Computed values

H₄CoNBr₃ (No. 173) by GGA-PBEsol -> calculated VBM–CBM gap 0.00 eV
Sr₂ScNbO₆ (No. 87) by HSEsol -> calculated VBM–CBM gap 4.49 eV
LaSc3S6 (Imm2) by HSEsol -> calculated VBM–CBM gap 1.87 eV
N (No. 4), at 2 GPa by PBEsol+D3(BJ) -> calculated VBM–CBM gap 6.50 eV [experimental value: N2 (Pa-3): optical gap 8.5 eV (film, 6 K, VUV absorption)]
cubic Mg₂Ge, under uniaxial strain of +1% in the [001] direction by HSE -> calculated VBM–CBM gap 0.50 eV [experimental value: unstrained Mg2Ge (Fm-3m): band gap 0.57 eV]
WMoAs₂Br₂ (No. 156), (0001) plane strained biaxially by +2%, remaining dimensions unchanged by DSH -> calculated VBM–CBM gap 0.93 eV
VMoNbS₆ (No. 8) by r²SCAN+D3(BJ) -> calculated VBM–CBM gap 0.00 eV
In5Al3P4Sb4 (R3m), -0.8% biaxial strain in the (0001) plane by HSE -> calculated VBM–CBM gap 0.23 eV